According to r2SCAN, Ga3BAsBi3 (Cm) has a volume of 26 Å³/atom.
According to mBEEF, Ba2H3Cl (P-3m1) has a theoretical band gap of 2.9 eV.
At the r2SCAN level, CaHgCl2 (R-3m, no. 166) shows a lattice constant a of 4.057 Å, a lattice constant c of 27.71 Å, a density of 3.930 g/cm³, a mean distance to the nearest neighbour of 3.045 Å, a shortest distance from Cl to its first shell of neighbours of 2.739 Å and a longest distance from Cl to its first shell of neighbours of 2.739 Å.
According to PET-MAD-S 1.6 (machine-learned potential), MgCdSSe (P4/mmm, no. 123) has a shear modulus (Hill average) of 38.54 GPa, a Young's modulus (Hill average) of 98.12 GPa, an elastic constant C11 of 124.7 GPa, an elastic constant C12 of 47.11 GPa, an elastic constant C13 of 45.25 GPa and an elastic constant C33 of 123.6 GPa.
At the WC level, MgYSiGe2 (P3m1, no. 156) shows a volume of 21 Å³/atom.
At the rev-vdW-DF2 level, Rb2TlKH4 (Cmmm, no. 65) (remark: without LO-TO splitting) shows a highest zone-center phonon frequency of 792 cm-1.
According to r2SCAN, CuAgCoBr4 (I-4, no. 82) (-1.5% uniaxial strain along [110]) (remark: without LO-TO splitting) has a highest zone-center phonon frequency of 233 cm-1.
At the r2SCAN level, InO (I4/mmm) (-1% biaxial strain in the (001) plane) shows a strain normal to the (001) plane of 0.668 %.
According to PBEsol, Fe2Ni3Pd (P4/mmm, no. 123) has a density of states within about 0.2 eV of the Fermi level of 0.913 states/eV per atom, a spin polarisation near the Fermi level of -54.34 %, a shear modulus (Hill average) of 91.46 GPa, a Young's modulus (Hill average) of 240.0 GPa, an elastic constant C11 of 374.1 GPa and an elastic constant C12 of 91.43 GPa.
Measurements on InVO4 (Cmcm) find a volume of 13.53 Å³/atom (diffraction). At the rSCAN level, indium vanadate (F-43m, no. 216) shows a volume of 26 Å³/atom.
According to PBEsol, MgZn3STeSe2 (Pmm2) (remark: doubtful) has a hole mass (harmonic mean over directions) of 0.550 m_e.
According to HSE06, platinum monosulfide (P42/mmc, no. 131) (-1.5% uniaxial strain along [100], other dimensions held) has a mean distance to the nearest neighbour of 2.305 Å, a shortest distance from Pt to its first shell of neighbours of 2.303 Å and a longest distance from Pt to its first shell of neighbours of 2.311 Å.
According to PBEsol, GaAlN2 (C2/m, no. 12) has a shear modulus (Hill average) of 102.7 GPa, a Young's modulus (Hill average) of 260.9 GPa, a Poisson's ratio (Hill average) of 0.270, a longitudinal speed of sound in a polycrystal of 8.123 km/s and a transverse speed of sound in a polycrystal of 4.558 km/s.
At the PBEsol+D3(BJ) level, In4N2PAs (P-42m, no. 111) shows a theoretical band gap of 0.0 eV.
At the HISS level, K2Ag2SeTe (P-6m2, no. 187) shows a theoretical band gap of 1.1 eV.
At the TASK level, Ga3AlBAs5 (Imm2, no. 44) shows a theoretical smallest direct gap of 1.177 eV.